DFT results

compound & space group & functional & theoretical energy band gap [eV] & lab value \\
\hline
rhombohedral Cu4InB6Se6 & No. 148 & r2SCANh & 0.98 & - \\
tetragonal GeTe4 & No. 122 & HSE & 0.99 & - \\
hexagonal LiBeP & No. 186 & r2SCAN+rVV10 & 1.67 & - \\
triclinic Tl3ReO6 & No. 2 & r²SCAN & 2.14 & - \\
triclinic RhTa5O10F8 & No. 2 & HSE & 3.71 & - \\
hexagonal LiVS2 & No. 194 & HSE & 1.50 & - \\
orthorhombic MgGaON & No. 29 & HSE & 3.43 & - \\
monoclinic Ge2Te3 & No. 5 & r2SCAN+rVV10 & 0.93 & - \\
orthorhombic CdO2 & No. 58 & HSE & 2.66 & - \\
monoclinic Sb2S5 & No. 4 & HSE & 2.29 & - \\
Cs4RbInPb8 & R-3m & HSE & 0.69 & - \\
Li7I8 & Cm & HSE & 2.56 & - \\
cubic AlTa3N6 & No. 206 & r²SCAN & 0.54 & - \\
hexagonal PaRhSn & No. 189 & r²SCAN & 0.00 & - \\
tetragonal MgSnP2 & No. 115 & HSE & 1.43 & - \\
orthorhombic SrSb2Te8Se2 & No. 20 & HSEsol & 0.87 & - \\
TaVPt4 & Pmmm & r²SCAN & 0.00 & - \\
triclinic ordered OsTe0.75Se1.25 & No. 1 & HSE & 0.56 & - \\
SrI2 & P42/mnm & G0W0 with spin-orbit coupling & 6.04 & - \\
rhombohedral TlGaO2 & No. 155 & DD-RSH-CAM with spin-orbit coupling & 3.39 & - \\
tetragonal BeMoO4 & No. 82 & r²SCAN & 4.48 & - \\
orthorhombic MnTaNbO6 & No. 18 & r2SCAN+U & 2.73 & - \\
rhombohedral ZnSiAs2 & No. 160 & r2SCAN+rVV10 & 0.00 & ZnSiAs2 (I-42d): band gap = 1.7 eV \\
rhombohedral ordered Hg0.5Cd0.5Te & No. 160 & HSE & 0.53 & - \\
rhombohedral Pb2HfTiO6 & No. 146 & HSE & 3.87 & - \\
LiSr2Ac3Al2Ta2O15 & R-3c & HSE & 5.36 & - \\
monoclinic Cu3PSe3S & No. 8 & HSE & 1.13 & - \\
monoclinic Rb2Hf3O6(O2) & No. 11 & HSE & 4.85 & - \\
orthorhombic Ca5Ga6O14 & No. 36 & DD-RSH-CAM with spin-orbit coupling & 6.79 & - \\
trigonal Ta2V4O9 & No. 165 & HSE & 1.83 & - \\
orthorhombic La2GaSbO7 & No. 74 & HSE & 3.94 & - \\
cubic In2UN4 & No. 227 & r²SCAN & 0.34 & - \\